First-principles data

dreyerite (bismuth vanadium tetraoxide) (temperature: 300, grain: 20) was studied in Boltzmann equation in PBEsol, where its isotropic average of κph at room temperature from the Peierls-Boltzmann equation at the PBEsol level equals 2.32 W/m·K, its phonon thermal conductivity κph in the direction where it is lowest, from the Boltzmann equation with the PBEsol functional at room temperature equals 1.97 W/m·K, its lattice thermal conductivity anisotropy κ_max/κ_min at room temperature (PBEsol, BTE) equals 1.52, its mean relative phonon linewidth at room temperature (BTE, PBEsol) equals 5.33 %, its fraction of lattice thermal conductivity due to wave-like tunneling at room temperature from the Boltzmann transport equation with PBEsol equals 17.23 % and its κl,avg (300 K, grain size 20 nm, BTE/PBEsol) equals 1.56 W/m·K. In experiments on BiVO4 (C2/c), the thermal conductivity is 1.74 W/(m K) (polycrystal, 96% dense, 295 K, laser flash diffusivity with DSC heat capacity). The (21-30) surface of hcp V in P63/mmc was studied in r²SCAN (remark: perhaps lowered by a distortion), where its surface energy σ equals 1.9 J/m2. Experiment gives V (bcc, Im-3m) a mean surface energy of 2.5 J/m².